First-principles data

## Al2 Ta1 Ti1 in #123
PET-OMAD-S (machine-learned potential) results
isotropic shear modulus μ (Hill approximation): 67.75 GPa
Young's modulus (Voigt–Reuss–Hill average): 173.2 GPa
C11: 253.2 GPa
C12: 51.00 GPa
C13: 89.79 GPa
C33: 204.9 GPa

## ordered Mo0.75W0.25 in #225
LAK results
density of states within about 0.4 eV of the Fermi energy: 0.505 states/eV per atom
mixing energy relative to Mo and W in the Im-3m structure: -4.230 meV per atom

## rocksalt magnesium oxide
rigid-ion Morse (force field) results
average volume per atom: 9.5 A^3/atom
experiment: volume 9.35 Å³/atom (300 K, diffraction)

## Ga1 N2 Ta1 in #156, with the lattice vectors of TaAlN2
HSE06+D3(BJ)-ATM results
calculated band gap: 0.00 eV

## fluorite-type CoSi2 in Fm-3m
PET-MAD-S 1.6 (machine-learned potential) results
frequency of the lowest Γ-point optical mode (negative values denote imaginary frequencies): 302.1 1/cm

## 4H-zinc sulfide, input structure in space group P63mc
PW91 results
average volume per atom: 20.5 A^3/atom
experiment: volume 19.81 Å³/atom (4-layer polytype, diffraction)

## beryllium in #194
DFT (PBEsol) results
remark: doubtful
bulk resistivity at room temperature: 3.5 uOhm cm
experiment: resistivity 4 μΩ cm (298 K, conductivity)

## ordered In0.25Ga0.25Al0.5N in #121
PET-OMAD-S+D3(BJ) (machine-learned potential) results
average κL at 300 K: 74.80 W m-1 K-1
lattice thermal conductivity κ⊥ (normal to c) at 300 K: 85.42 W m-1 K-1
κL,c(300 K): 53.58 W m-1 K-1
Tr(κL)/3 at 300 K with zero isotopic mass variance: 76.19 W m-1 K-1